Q: What does TPSSh give for monoclinic AlI$_2$Br in No. 12?
A: The computed direct band gap is 4.360 eV.

Task: estimate the DFT-LDA result for monoclinic HfS$_3$ in No. 11 (-0.5% uniaxial strain along [010]).
Answer: computed direct band gap 1.029 eV
Experimentally, HfS3 (monoclinic ZrSe3-type, P21/m) has a smallest direct gap of 2.3 eV (nanostructure, UV-vis-NIR absorption).

Q: What does HISS give for triclinic C$_9$H$_6$AuClN$_3$PS$_3$ in No. 2 (at 2 GPa)?
A: The computed direct band gap is 4.228 eV and the hole conductivity effective mass (directional harmonic mean) is 1.538 mₑ.

Task: estimate the DFT-LDA result for monoclinic Pb$_5$SnS$_5$Se in No. 6 (+2% uniaxial strain along [100], other dimensions held).
Answer: computed direct band gap 0.636 eV

Q: What does HSE06 hybrid DFT give for Mg4ZnCdO6 in C2?
A: The computed direct band gap is 3.984 eV and the optical transition energy (median) is 12.05 eV.

Q: What does PBEsol0 give for rhombohedral TiSn$_3$S$_8$ in No. 166 (-2% biaxial strain in the (11-20) plane)?
A: The computed direct band gap is 1.932 eV.

Q: What does HSE06 hybrid DFT give for rhombohedral NaCdF$_3$ in No. 161 (-1% uniaxial strain along [11-20])?
A: The computed direct band gap is 5.527 eV, the optical transition energy (median) is 15.09 eV, the E$_{strained}$ − E$_{unstrained}$ is 0.289 meV per atom and the uniaxial tensile stress (negative in compression) is -0.529 GPa.

Task: estimate the r2SCAN+D3(BJ)-ATM+SOC result for C10H10Cl4N2Pt in C2/m (at 1 GPa).
Answer: computed direct band gap 0.804 eV

Task: estimate the LMBJ result for CaMg2P2 in I4/mmm.
Answer: computed direct band gap 1.790 eV

Q: What does M06-SX give for monoclinic InGa$_5$Te$_3$Se$_3$ in No. 8 (-0.5% biaxial strain in the (001) plane)?
A: The computed direct band gap is 1.764 eV.

Q: What does DFT (PBEsol) give for SnC in P63mc?
A: The computed direct band gap is 0.890 eV.

Task: estimate the GW (G₀W₀@r2SCAN) result for chalcopyrite MgSiAs$_2$ in No. 122 (+1.5% shear strain between [100] and [001]).
Answer: computed direct band gap 1.873 eV and optical transition energy (median) 4.932 eV
Experimentally, unstrained MgSiAs2 (I-42d) has a band gap of 1.83 eV.

Q: What does r2SCAN meta-GGA give for triclinic InGa$_3$Al$_2$As$_2$Sb$_4$ in No. 1 (-1% uniaxial strain along [010])?
A: The computed direct band gap is 0.700 eV.

Task: estimate the HISS result for a sheet of Hf3TiS8 (+1.5% biaxial strain in its plane).
Answer: computed direct band gap 2.147 eV

Task: estimate the DD-PBE0 result for tetragonal CsRbH$_2$Cl$_4$ in No. 97.
Answer: computed direct band gap 8.565 eV

Task: estimate the B1WC result for Sc2Te3 in R-3c.
Answer: computed direct band gap 1.110 eV